compound & space group & system & functional & remark & result & expt. \\
\hline
MgZnO2 & P4/mmm & +3% uniaxial strain along [110] & HSE06+BSE & - & refractive index at 589 nm including excitonic effects 2.044 & - \\
tetragonal Hf₂ZrCN₂ & No. 107 & - & PET-OMat-S (machine-learned potential) & without LO-TO splitting & highest phonon wavenumber at q = 0 (without LO–TO splitting) 568 cm⁻¹ & - \\
rhombohedral Al₂B₅N₆P & No. 160 & under biaxial strain of +1.5% in the (0001) plane & PET-OMat-S (machine-learned potential) & - & lowest optical-branch frequency at the BZ center (negative for an imaginary mode) 113.5 cm⁻¹ & - \\
orthorhombic V₅W₃ & No. 65 & - & WC & - & electronic density of states near the Fermi level (within about 0.2 eV) 1.131 states/eV per atom & - \\
orthorhombic Cs₄Cu₃Ag & No. 25 & +2% (001) biaxial strain, out-of-plane dimension fixed & DFT (r2SCAN) & - & lowest optical-branch frequency at the BZ center (negative for an imaginary mode) 14.04 cm⁻¹ & - \\
tetragonal Pt₃Cu & No. 139 & - & rSCAN & doubtful & average Fermi velocity 2.676 10⁵ m/s & - \\
rhombohedral MnPtO₃ & No. 148 & - & B3PW91 & - & calculated Eg (direct) 3.301 eV; maximum local spin moment 4.520 μ_B & - \\
orthorhombic Hf₂CN & No. 51 & lattice parameters set to Nb₂CN values & DFT (r2SCAN) & - & mean nearest-neighbour (NN) spacing 2.220 angstrom; mean Hf-site bond distance (CN = 6) 2.222 angstrom & - \\
SnGe & P63mc & -1% uniaxial strain along [0001] & GFN1-xTB (tight binding) & - & energy difference ΔE with respect to the unstrained lattice 0.771 meV per atom; longitudinal stress in uniaxial tension (+) or compression (−) -0.920 GPa & - \\
monoclinic Pd₂S₂IBr₃ & No. 6 & - & r²SCAN+rVV10 & - & V/N 23.8 A^3/atom & - \\
tetragonal In₂Al₂AsSb₃ & No. 115 & - & TM & - & electron band mass 0.06 m_e & - \\
orthorhombic ZrNbN₂ & No. 51 & - & SevenNet-0 (machine-learned potential) & - & bulk elastic modulus 296 GPa & - \\
HfPtSi & P-62m & - & PET-OMAD-S (machine-learned potential) & - & enthalpy of formation -1.10 eV/atom & - \\
monoclinic La₂YLuPSbBi₂ & No. 6 & - & BEEF-vdW & - & electronic density of states near the Fermi level (within about 0.4 eV) 0.226 states/eV per atom & - \\
tetragonal CuGa₂AsS₂ & No. 119 & -2% [100] uniaxial strain & hybrid DFT (HSE06) & - & calculated Eg (direct) 1.139 eV; energy difference ΔE with respect to the unstrained lattice 2.956 meV per atom; longitudinal stress in uniaxial tension (+) or compression (−) -2.350 GPa & - \\
monoclinic In₃AlN₂SbP & No. 8 & - & SCAN+rVV10 & - & electronic density of states near the Fermi level (within about 0.4 eV) 0.099 states/eV per atom & - \\
trigonal HfSeS & No. 164 & superlattice period 4 + 4 & r²SCAN+D3(BJ) & - & V/N 23.6 A^3/atom & - \\
Cs2PdSe2 & Immm & on the lattice of Cs2PdS2 & mBEEF & - & calculated Eg (direct) 1.917 eV & - \\
Rb2Li2SeTe & P4mm & - & PET-MAD-S 1.6 (machine-learned potential) & - & V/N 29.3 A^3/atom & - \\
monoclinic bismuth tetroxide (BiO₂) & No. 15 & - & hybrid DFT (HSE06) & - & V/N 14.9 A^3/atom & volume 13.98 Å³/atom (diffraction) \\
trigonal ZrRuBr₆ & No. 157 & - & r²SCAN+rVV10 & - & V/N 28.7 A^3/atom & - \\
orthorhombic K₄SiGeP₄ & No. 23 & +2% [001] uniaxial strain & DFT (r2SCAN) & - & lowest optical-branch frequency at the BZ center (negative for an imaginary mode) 79.45 cm⁻¹; ⟨ε∞⟩ 5.163; directionally averaged long-wavelength refractive index 2.272 & - \\
monoclinic PbSi₇ & No. 8 & - & DFT-PBEsol & without LO-TO splitting & highest phonon wavenumber at q = 0 (without LO–TO splitting) 500 cm⁻¹ & - \\
orthorhombic Nb₆MoW₅ & No. 44 & - & PET-MAD-S 1.6 (machine-learned potential) & - & enthalpy of formation -0.05 eV/atom & - \\